Calculated properties

Formula; Symmetry; observed; Theory; Result
CsScO₂; Pna2₁; -; r2SCAN+rVV10; energy of formation -2.97 eV/atom
CuIn2; P4/mmm; -; r2SCAN; "phonon-limited resistivity at 300 K along the best direction in r2SCAN 11.73 μΩ cm; ratio of the highest to the lowest resistivity by direction in r2SCAN 1.03; phonon-limited resistivity at 77 K by Ziman's formula in r2SCAN 2.69 μΩ cm; rise of the phonon-limited resistivity with temperature at 300 K in r2SCAN 0.34 % per K; Drude lifetime of the electrons at 300 K in r2SCAN 7.2 fs; plasma energy in r2SCAN 7.57 eV"
LaYb; Pm-3m; -; r2SCAN; volume 36.5 Å³/atom
La₃Au₃Sb₄; I-43d; -; r2SCAN+rVV10, harmonic; root-mean-square displacement of Sb along one axis at 298 K by r2SCAN with dispersion forces 0.084 Å
BiPtS; P2₁3; -; PBEsol; "coherence length without defects 196 nm; product of λ and the phonons' mean square energy 195 meV²; spread of the superconducting gap over the Fermi surface 43 %; London penetration depth without defects 81 nm; logarithmic mean energy of the phonons that couple 12.5 meV"
TaSiAs; P4/nmm; -; r2SCAN; "phonon-limited resistivity at 300 K along the best direction in r2SCAN 42.26 μΩ cm; ratio of the highest to the lowest resistivity by direction in r2SCAN 1.02; phonon-limited resistivity at 77 K by Ziman's formula in r2SCAN 5.90 μΩ cm; rise of the phonon-limited resistivity with temperature at 300 K in r2SCAN 0.38 % per K; Drude lifetime of the electrons at 300 K 15.1 fs; plasma energy in r2SCAN 2.76 eV"
CaPt2Al2; P4/nmm; -; r2SCAN+rVV10, from the optical spectrum; plasma energy of the free electrons 4.15 eV
Sc2NH; R-3m; -; r2SCAN, from the optical spectrum; plasma energy of the free electrons 3.67 eV
BiInO3; Pna21; volume = 13.99 Å³/atom (diffraction); HSE06; volume 14.2 Å³/atom
LaAu₃; Pmmn; -; r2SCAN+rVV10; volume 22.0 Å³/atom
ThAsN; P4/nmm; -; r2SCAN+rVV10; computed band gap 0.00 eV
LaBiI₂F; P-3m1; -; r2SCAN; "density 6.00 g/cm³; energy above competing phases 12 meV/atom; cohesive energy 4.07 eV/atom"